DFT results

BaRh2Sn (R-3m) was studied in DFT (PBEsol) (remark: without LO-TO splitting), where its top optical phonon equals 218 cm⁻¹.
Within DFT (PBEsol), PdCoMn4V6 (#139) (remark: without LO-TO splitting) is found to have a top optical phonon of 341 cm⁻¹.
Within WC, AZTS (#121) (+1% biaxial strain in the (001) plane) (remark: without LO-TO splitting) is found to have a top optical phonon of 327 cm⁻¹.
Sn2MoS6 (#148) was studied in rVV10 (remark: without LO-TO splitting), where its top optical phonon equals 329 cm⁻¹.
Within HISS, HfZr2 (P6/mmm) (remark: without LO-TO splitting) is found to have a top optical phonon of 155 cm⁻¹.
Within N12, dipotassium monoxide (#136) (remark: without LO-TO splitting) is found to have a top optical phonon of 274 cm⁻¹.
Within hybrid DFT (HSE06), SbNbO4 (#36) (-1.6% biaxial strain in the (001) plane) (remark: without LO-TO splitting) is found to have a top optical phonon of 925 cm⁻¹.
Within SevenNet-0 (machine-learned potential), BiNbLi2O6 (#148) (remark: without LO-TO splitting) is found to have a top optical phonon of 695 cm⁻¹.
Within DFT (PBEsol), MoCrLa2O8 (#5) (+3% uniaxial strain along [001], other dimensions held) (remark: without LO-TO splitting) is found to have a top optical phonon of 816 cm⁻¹.
Within PET-MAD-S 1.6+D3(BJ) (machine-learned potential), ordered Cd0.8Zn0.2Se0.4Te0.6 (#160) (remark: without LO-TO splitting) is found to have a top optical phonon of 220 cm⁻¹.
Within DFT (PBEsol), Sn4Ni (#139) (+1.2% biaxial strain in the (001) plane) (remark: without LO-TO splitting) is found to have a top optical phonon of 168 cm⁻¹.
As measured, BaBiO3 (C2/m) has a highest zone-centre phonon of 570 cm⁻¹ (monoclinic distorted perovskite, Raman scattering). Within DFT (r2SCAN), monoclinic barium bismuth oxide (#12) (remark: without LO-TO splitting) is found to have a top optical phonon of 515 cm⁻¹.
SnCdTl2Te3Se (#8) was studied in DFT (r2SCAN) (remark: without LO-TO splitting), where its top optical phonon equals 143 cm⁻¹.
BiSbAs2 (#160) (+1% uniaxial strain along [1-100]) was studied in rVV10 (remark: without LO-TO splitting), where its top optical phonon equals 199 cm⁻¹.
Within DFT (PBEsol), In2B2N2SbAs (#8) (remark: without LO-TO splitting) is found to have a top optical phonon of 878 cm⁻¹.
SnZrO4 (#119) was studied in DFT (r2SCAN) (remark: without LO-TO splitting), where its top optical phonon equals 713 cm⁻¹.
Ca2N2S (#15) was studied in DFT-LDA (remark: without LO-TO splitting), where its top optical phonon equals 1605 cm⁻¹.
Measurements on CuSbS2 (orthorhombic chalcostibite, Pnma) find a highest zone-centre phonon of 332 cm⁻¹ (film, Raman spectroscopy). Within DFT (PBEsol), chalcostibite copper antimony disulphide (#62) (+3.6% uniaxial strain along [100]) (remark: without LO-TO splitting) is found to have a top optical phonon of 336 cm⁻¹.
BiMn2 (#129) was studied in DFT (r2SCAN) (remark: not the ground state; without LO-TO splitting), where its top optical phonon equals 178 cm⁻¹.
WVSr2O6 (#225) was studied in MACE-MPA-0 (machine-learned potential) (remark: not the ground state; without LO-TO splitting), where its top optical phonon equals 614 cm⁻¹.
NiPtTi2Ge2 (#160) (-2% uniaxial strain along [0001]) was studied in DFT (PBEsol) (remark: without LO-TO splitting), where its top optical phonon equals 302 cm⁻¹.
ordered AlAs0.4Sb0.6 (#44) was studied in PET-OMat-S (machine-learned potential) (remark: without LO-TO splitting), where its top optical phonon equals 337 cm⁻¹.
Within DFT-LDA, hcp gold (-0.5% uniaxial strain along [11-20]) (remark: without LO-TO splitting) is found to have a top optical phonon of 162 cm⁻¹.
Within MACE-MPA-0 (machine-learned potential), In3AuCo (#156) (remark: without LO-TO splitting) is found to have a top optical phonon of 181 cm⁻¹.
Sr5OSe4 (I4/mmm) (at 1 GPa) was studied in PET-MAD-S 1.6 (machine-learned potential) (remark: without LO-TO splitting), where its top optical phonon equals 335 cm⁻¹.
Within hybrid DFT (HSE06), MnBaAs (#129) (remark: doubtful: it relaxed to a cell whose proportions differ from the given one's by over 8%; without LO-TO splitting) is found to have a top optical phonon of 205 cm⁻¹.
Within DFT (r2SCAN), CuNi2AuN (P4/mmm) (remark: without LO-TO splitting) is found to have a top optical phonon of 558 cm⁻¹.
Al5Ag (#189) was studied in DFT (PBEsol) (remark: without LO-TO splitting), where its top optical phonon equals 281 cm⁻¹.
Experimentally, unstrained Al5C3N (P63mc) has a highest zone-centre phonon of 855 cm⁻¹ (powder, Raman backscattering). Within DFT (PBEsol), Al5C3N (P63mc) (+0.5% uniaxial strain along [11-20]) (remark: without LO-TO splitting) is found to have a top optical phonon of 864 cm⁻¹.
Within LDA+SOC, Sc2MgGeO6 (#164) (-1.6% biaxial strain in the (0001) plane) (remark: without LO-TO splitting) is found to have a top optical phonon of 827 cm⁻¹.
Cs2GeCl2Br2 (I4/mmm) was studied in DFT (r2SCAN) (remark: without LO-TO splitting), where its top optical phonon equals 135 cm⁻¹.
AlAgZr2 (#123) was studied in DFT (r2SCAN) (remark: without LO-TO splitting), where its top optical phonon equals 302 cm⁻¹.